Calculated properties

| compound | space group | system | functional | remark | result | experiment |
|---|---|---|---|---|---|---|
| InB2AsBi2 | Cm | - | PET-OMAD-S (machine-learned potential) | without LO-TO splitting | highest zone-center phonon frequency 604 cm⁻¹ | - |
| TiNbO4 | I-4m2 | - | PBE | - | volume 12.6 Å³ per atom | - |
| Hg4SnSe4Te | R3m | - | PBE | - | density 8.709 g/cm³; mean distance to the nearest neighbour 2.889 Å; lattice constant a 4.194 Å; mean distance from the Hg site to its 6 nearest neighbours 2.963 Å | - |
| M'-type LuTaO4 | - | -1% uniaxial strain along [010] | HSE06@PBE | - | calculated band gap 6.00 eV | - |
| 2H-AlP | - | - | r2SCAN | - | volume 20.6 Å³ per atom | - |
| ordered GaP0.5As0.5 | Pmn2_1 | +2% biaxial strain in the (001) plane | r2SCAN | without LO-TO splitting | highest zone-center phonon frequency 359 cm⁻¹ | - |
| Ag5NiSn2 | Pmm2 | +1% uniaxial strain along [100] | LDA | - | volume 16.7 Å³ per atom | - |
| HfVN2 | P4/mmm | - | PBE | not the ground state | density 10.14 g/cm³; mean distance to the nearest neighbour 2.191 Å; lattice constant a 3.099 Å; lattice constant c 4.391 Å; mean distance from the V site to its 6 nearest neighbours 2.192 Å | - |
| MnCo7 | Pmm2 | - | MACE-MPA-0 (machine-learned potential) | - | formation energy 0.03 eV per atom | - |
| GaP | I4mm | at 1.5 GPa | HSE06 | - | calculated band gap 0.00 eV | GaP (phase not stated) at ambient pressure: band gap = 2.24 eV (indirect, fundamental absorption edge) |
| Sc6NiTe2 | P-62m | -2.4% uniaxial strain along [11-20] | PBEsol | - | lattice constant a 7.709 Å; lattice constant c 3.706 Å; density 5.176 g/cm³; mean distance to the nearest neighbour 2.778 Å; shortest distance from Ni to its first shell of neighbours 2.572 Å; longest distance from Ni to its first shell of neighbours 2.662 Å | unstrained Sc6NiTe2 (P-62m): a = 7.741 Å (polycrystal, 295 K, powder X-ray diffraction) |
| La3TiAl2O9 | P4/mmm | - | SevenNet-l3i5 (machine-learned potential) | - | lowest optical phonon at the zone centre (negative if imaginary) 52.22 cm⁻¹ | - |
| ordered Hf0.2Zr0.8N | C2/m | - | PBE | - | volume 12.0 Å³ per atom | - |
| Ag | Im-3m | - | PBE | - | mean Fermi velocity 13.70 10⁵ m/s | - |
| Sr2TiSnO6 | P4/mmm | P4/mmm order with 67% unlike pairs | PBEsol | - | density 5.781 g/cm³; mean distance to the nearest neighbour 2.127 Å | - |
| CaCu5-type LaNi5 | - | at 16 GPa | LDA | - | density of states within about 0.2 eV of the Fermi level 1.089 states/eV per atom; largest spin moment on one atom 0.000 μB | - |
| FeB-type TiSi | Pnma | +3% uniaxial strain along [010], other dimensions held | r2SCAN | - | energy relative to the unstrained cell 11.47 meV/atom; uniaxial stress, positive in tension 8.049 GPa | - |
| fcc Ti | - | - | PBEsol | - | density 4.774 g/cm³; mean distance to the nearest neighbour 2.866 Å; lattice constant a 4.053 Å; mean distance from the Ti site to its 12 nearest neighbours 2.866 Å | Ti (P63/mmc): density = 4.5 g/cm³ (wire); Ti (fcc, Fm-3m): a = 4.02 Å (film, nanostructure, nanocrystalline, initial growth stage, ion-beam sputtered) |
| 3R-MoSSe | - | - | LDA | - | formation energy -0.90 eV per atom | - |
| ZrC | F-43m | on the lattice of SnC | PBEsol | - | bulk modulus 157 GPa | unstrained ZrC (Fm-3m): bulk modulus = 206 GPa (298 K) |
| Sn5Ge | Cm | +3.6% biaxial strain in the (010) plane | LDA+SOC | - | calculated band gap 0.00 eV | - |
| CuGeSb2Te5 | P3m1 | - | rev-vdW-DF2 | - | formation energy -0.07 eV per atom | - |
| Mg2Cd3HgTe6 | Cm | - | MACE-MPA-0 (machine-learned potential) | - | formation energy -0.57 eV per atom | - |
| MgZn5O6 | P3m1 | - | LDA | - | lattice constant a 3.208 Å; lattice constant c 15.42 Å; density 5.405 g/cm³; mean distance to the nearest neighbour 1.950 Å | - |